DFT results

crystal; space group; case; experiment; functional; remark; result
Cr3P; I-42m; -; -; PET-OMat-S (machine-learned potential); -; C44 106.5 GPa
Cd2ZnSSe2; Cm; -; -; MACE-MPA-0 (machine-learned potential); -; formation energy from the elements -0.7 eV atom⁻¹
Ti4MoN3; P63/mmc; -; -; GFN1-xTB (tight binding); -; K0 189 GPa
NaNO2; Imm2; +1.6% uniaxial strain along [010]; unstrained NaNO2 (Imm2): optical gap 3.22 eV (77 K, optical absorption onset); HSE06@PBE; -; calculated energy band gap 4.4 eV
AlNbO4; Pbcn; -; -; r2SCAN meta-GGA; -; harmonic mean of the directional hole effective masses 1.488 m_0
FePdNi2; P4/mmm; -; -; EAM (force field); -; frequency of the lowest Γ-point optical mode (negative values denote imaginary frequencies) 151.2 1/cm
VSn3S7Se; P3m1; -; -; rev-vdW-DF2; -; mean atomic volume 22 Å3/atom
HgZnTe2; R3m; -; -; PBE+D4; -; mean atomic volume 32 Å3/atom
Ag6ScAl5O12; P-31m; -; -; DFT (PBEsol); -; formation energy from the elements -2.1 eV atom⁻¹
AgBiS2; R-3m; +2.4% uniaxial strain along [11-20]; unstrained AgBiS2 (P-3m1): volume 22.79 Å³/atom (diffraction); CHGNet 0.3.0+D3(BJ) (machine-learned potential); -; mean atomic volume 21 Å3/atom
In7NP3As3; Imm2; +0.75% biaxial strain in the (001) plane; -; DFT (PBEsol); -; "first-shell As bond distance (max.) 2.612 Å; lattice strain Δd/d0 of the (001) planes -0.916 %"
InGa3Al2N6; P3m1; -; -; PBE+D3; -; conduction-band effective mass 0.19 m_0
GaAlN2; P3m1; -; -; DFT (PBE); -; conduction-band effective mass 0.25 m_0
InScSTe2; -; 2D slab, +1% biaxial strain in its plane; -; PET-OMat-S (machine-learned potential); without LO-TO splitting; highest-frequency Γ mode without LO–TO splitting 258 1/cm
WMoSe4; Pmma; +2% biaxial strain in the (100) plane; -; GFN1-xTB (tight binding); -; mean atomic volume 20 Å3/atom
RuMnSe4; Cmmm; -; -; DFT-LDA; -; net spin moment 0.4 μB per atom
ScGaO3; R3c; on the lattice of InGaO3; -; r²SCANh; -; calculated lowest direct bandgap 5.020 eV
α-AlH3; -; +2% uniaxial strain along [0001], other dimensions held; -; PET-OMAD-S (machine-learned potential); without LO-TO splitting; highest-frequency Γ mode without LO–TO splitting 1918 1/cm
Y3Fe6NiB2; P63/mmc; -; -; DFT (PBE); -; "a 5.099 Å; unit-cell parameter c 14.58 Å"
PbSiN2; P3m1; -; -; r²SCAN+rVV10; -; calculated lowest direct bandgap 1.651 eV
In4GaSb5; R3m; at 1.5 GPa; -; DFT (PBE); -; mean atomic volume 34 Å3/atom
delta-HfN; -; -; volume 11.53 Å³/atom (diffraction); r2SCAN meta-GGA; -; mean atomic volume 11 Å3/atom
CuAu-ordered Ga2AsSb; P-4m2; -; GaAs0.5Sb0.5 (alloy, F-43m): band gap 0.81 eV; revPBE; -; calculated energy band gap 0.0 eV
wurtzite MgTe; P63mc; +1.5% biaxial strain in the (10-10) plane; -; r²SCAN+SOC; -; conduction-band effective mass 0.19 m_0